DFT results

Crystal & Symmetry & System & Theory & Volume per atom [Å³/atom] & experimental value \\
\hline
InMgCa & P4/nmm & at 1 GPa & r2SCAN+SOC & 27.1 & - \\
CuAuTi4 & P4/mmm & - & r2SCAN & 16.1 & - \\
Ir2Sc3Hf & Fmm2 & - & r2SCAN & 20.1 & - \\
Co3Mn3Zr3Si2Ge & Imm2 & - & MACE-MPA-0 (machine-learned potential) & 13.8 & - \\
GaYSi2 & P4/mmm & - & LDA & 17.3 & - \\
ordered Ba0.25Ca0.75O & Cmmm & - & PBEsol+D3(BJ) & 14.9 & - \\
Cd2AsI & I-42d & at 3 GPa & HSE06 & 31.7 & - \\
AlGa2BN4 & R3m & - & HSE06 & 9.8 & - \\
Heusler MnCo2Sb & - & at 3 GPa & HSE06 & 13.2 & - \\
YInS3 & Cm & - & rVV10 & 25.9 & - \\
WAlO4 & Cmmm & -1% biaxial strain in the (001) plane & PBEsol & 9.8 & unstrained WAlO4 (C2/m): volume 9.78 Å³/atom (diffraction) \\
WV4Zr & F-43m & at 6 GPa & LDA & 14.1 & - \\
SrRu2GeAs & I4mm & - & HISS & 18.8 & - \\
ordered MgS0.2Te0.8 & Imm2 & - & LDA & 30.0 & - \\
Ta3In & P4/mmm & -2.4% biaxial strain in the (100) plane & r2SCAN & 18.3 & - \\
Ca3MgPSbI2 & Pm & - & r2SCAN+rVV10 & 31.0 & - \\